A15 Nb3Ir | revTPSS | volume 16.8 Å³ per atom [experiment: volume = 16.89 Å³/atom (diffraction)]
tetragonal NdYb2Ag2 (space group #127) | DFT (r2SCAN) | volume 27.3 Å³ per atom
Ga2Al2Ge3SiSe4 (space group R3m) | r²SCAN+rVV10 | volume 23.9 Å³ per atom
orthorhombic FeIn2CrO6 (space group #73) | hybrid DFT (HSE06) | volume 11.5 Å³ per atom
Ti6O11 (space group C2/m) | DFT (r2SCAN) | volume 11.9 Å³ per atom [experiment: volume = 11.48 Å³/atom (diffraction)]
Gd2Bi4O9 (space group Ibam) | DFT (r2SCAN) | volume 17.2 Å³ per atom
TlCu4S3 (space group P4/mmm) | DFT (r2SCAN) | volume 17.5 Å³ per atom
monoclinic NaLaSe2 (space group #12) | DFT (r2SCAN) | volume 28.4 Å³ per atom
triclinic PbMo2O5(SeO3)2 (space group #2) | r²SCAN+rVV10 | volume 14.6 Å³ per atom [experiment: volume = 14.79 Å³/atom (200 K, diffraction)]
tetragonal SrTh3CN3 (space group #139) | hybrid DFT (HSE06) | volume 17.6 Å³ per atom
rhombohedral AgBiS2 (space group #166) | r²SCAN+rVV10 | volume 22.5 Å³ per atom [experiment: AgBiS2 (P-3m1): volume = 22.79 Å³/atom (diffraction)]
monoclinic In2Se3 (space group #14) | r²SCAN+rVV10 | volume 26.4 Å³ per atom [experiment: In2Se3 (R-3m): volume = 27.85 Å³/atom (diffraction)]
trigonal Sc2HfN3 (space group #164) | r²SCAN+rVV10 | volume 11.4 Å³ per atom
trigonal Sm2HfN3 (space group #164) | DFT (r2SCAN) | volume 14.3 Å³ per atom
orthorhombic VS (space group #59) | DFT (r2SCAN) | volume 15.9 Å³ per atom [experiment: VS (P63/mmc): volume = 14.21 Å³/atom (diffraction)]
orthorhombic KHg2InS4 (space group #23) | DFT (r2SCAN) | volume 27.9 Å³ per atom
monoclinic Ti2Mo2N5 (space group #12) | DFT (r2SCAN) | volume 10.2 Å³ per atom
monoclinic InAs3O9 (space group #14) | HSEsol | volume 16.4 Å³ per atom
orthorhombic BeAl2SiO6 (space group #64) | DFT (r2SCAN) | volume 8.5 Å³ per atom
TiB (space group Pnma) | DFT (r2SCAN) | volume 10.6 Å³ per atom [experiment: volume = 10.67 Å³/atom (diffraction)]
trigonal Ba7Al2Se9 (space group #149) | r²SCANh | volume 36.3 Å³ per atom
LaPd2Ga3 (space group P6/mmm) | DFT-PBEsol | volume 17.9 Å³ per atom [experiment: volume = 18.29 Å³/atom (diffraction)]
hexagonal GeSi7C8 (space group #186) | HSE06+D3 | volume 10.2 Å³ per atom
BaMn2As2 (space group I4/mmm) | r²SCAN+rVV10 | volume 22.9 Å³ per atom